{"compound": "Sn3Si2GeS12", "space_group": "No. 1", "method": "PBE", "enthalpy of formation [eV per atom]": -0.34}
{"compound": "hcp Cu", "system": "+1% uniaxial strain along [11-20]", "method": "EAM (force field)", "average volume per atom [A^3/atom]": 11.8, "measured": "unstrained Cu (Fm-3m): volume 11.81 Å³/atom (diffraction)"}
{"compound": "InAlPSb", "space_group": "No. 156", "system": "+1% biaxial strain in the (10-10) plane", "method": "PW91", "average volume per atom [A^3/atom]": 28.8}
{"compound": "ordered GaSe0.5S0.5", "space_group": "No. 187", "method": "PET-MAD-S 1.6+D3(BJ) (machine-learned potential)", "modulus of rigidity (Hill average) [GPa]": 21.42, "Young's modulus E in the Hill approximation [GPa]": 53.61, "elastic constant C11 [GPa]": 109.1, "elastic constant C12 [GPa]": 30.87, "elastic constant C13 [GPa]": 10.32, "elastic constant C33 [GPa]": 42.75}
{"compound": "WSSe", "system": "nanosheet, -0.75% uniaxial strain along a shortest lattice vector", "method": "PBEsol", "theoretical min. direct gap [eV]": 1.879}
{"compound": "Ge4SiC3", "space_group": "No. 156", "method": "PBE", "near-Fermi-level density of states (DOS, window half-width ≈ 0.2 eV) [states/eV per atom]": 0.209}
{"compound": "ordered Ga0.5Al0.5As", "space_group": "No. 21", "system": "-1.5% biaxial strain in the (010) plane", "method": "PET-OMAD-S (machine-learned potential)", "average volume per atom [A^3/atom]": 22.5}
{"compound": "TaVMoSi6", "space_group": "P2", "system": "-2.4% biaxial strain in the (001) plane", "method": "PBE", "near-Fermi-level density of states (DOS, window half-width ≈ 0.2 eV) [states/eV per atom]": 0.349, "elastic strain energy [meV/atom]": 23.34, "avg. in-plane stress (+ = tension) [GPa]": -11.80}
{"compound": "CsAuTe", "space_group": "Pmma", "method": "GW (G₀W₀@LDA)", "theoretical VBM–CBM gap [eV]": 1.77}
{"compound": "CrCo2NiB4", "space_group": "No. 6", "method": "PBEsol", "near-Fermi-level density of states (DOS, window half-width ≈ 0.2 eV) [states/eV per atom]": 0.553}
{"compound": "WN2", "space_group": "No. 194", "method": "PBE0", "theoretical min. direct gap [eV]": 2.855}
{"compound": "BiAsSeTe2", "space_group": "No. 160", "system": "on the lattice of BiSbSeTe2", "method": "PBE+D3(BJ)", "remark": "doubtful: the gap is so narrow that the bands may be crossed or inverted", "theoretical min. direct gap [eV]": 0.137}
{"compound": "Ba2PVO6", "space_group": "No. 123", "method": "PBE", "near-Fermi-level density of states (DOS, window half-width ≈ 0.2 eV) [states/eV per atom]": 0.219, "spin polarization around the Fermi energy [%]": 68.76, "highest spin magnetic moment among all atomic sites [μ_B]": 1.256}
{"compound": "Ag2In3", "space_group": "C2/m", "system": "at 0.5 GPa", "method": "PBEsol", "remark": "doubtful: the k-mesh, or the interpolation on it, may be too coarse", "lattice parameter along the a axis [Å]": 5.729, "b [Å]": 3.203, "c-axis lattice parameter [Å]": 11.55, "mean nearest-neighbor separation [Å]": 2.887, "minimum first-shell distance around In [Å]": 2.887, "first-shell In bond distance (max.) [Å]": 3.282}
{"compound": "Hg2CrO4", "space_group": "No. 139", "method": "PBEsol", "near-Fermi-level density of states (DOS, window half-width ≈ 0.2 eV) [states/eV per atom]": 0.342, "spin polarization around the Fermi energy [%]": 17.56, "highest spin magnetic moment among all atomic sites [μ_B]": 0.790}
{"compound": "InSn5", "space_group": "No. 22", "system": "-1% biaxial strain in the (001) plane", "method": "PBE", "first-shell In bond distance (max.) [Å]": 3.195, "lattice strain perpendicular to the (001) planes [%]": 0.880}
{"compound": "Zr2CN", "space_group": "No. 166", "method": "PBEsol", "lattice parameter along the a axis [Å]": 3.263, "c-axis lattice parameter [Å]": 15.98, "crystal density [g/cc]": 7.052, "mean nearest-neighbor separation [Å]": 2.304}
{"compound": "ordered Ge1.5Sn1.5N4", "space_group": "No. 44", "method": "PBE", "remark": "doubtful: the gap is so narrow that the bands may be inverted", "CBM effective mass [m0]": 0.10}
{"compound": "WMoSe4", "system": "sheet, +2.25% uniaxial strain in its plane, at right angles to a shortest lattice vector", "method": "PBE", "theoretical min. direct gap [eV]": 1.377}
{"compound": "MgGeO3", "space_group": "P4mm", "method": "GW (G₀W₀@LDA)", "theoretical VBM–CBM gap [eV]": 3.53, "measured": "MgGeO3 (Pbca): optical gap 5.68 eV (polycrystal, 295 K, diffuse reflectance)"}
{"compound": "Ge5Si", "space_group": "No. 44", "method": "PBEsol", "lattice parameter along the a axis [Å]": 3.996, "b [Å]": 11.97, "c-axis lattice parameter [Å]": 5.631, "crystal density [g/cc]": 4.825, "mean nearest-neighbor separation [Å]": 2.425, "minimum first-shell distance around Ge [Å]": 2.406}
{"compound": "Sr3VCr2O9", "space_group": "No. 194", "method": "PBE+U", "enthalpy of formation [eV per atom]": -2.72}
{"compound": "MnCo2", "space_group": "No. 164", "system": "at 7.5 GPa", "method": "PET-OMAD-S (machine-learned potential)", "remark": "without LO-TO splitting", "top zone-centre optical mode [cm⁻¹]": 338}
{"compound": "Pt2CuAl6", "space_group": "No. 139", "system": "-0.75% biaxial strain in the (001) plane", "method": "r2SCAN+SOC", "average volume per atom [A^3/atom]": 16.6}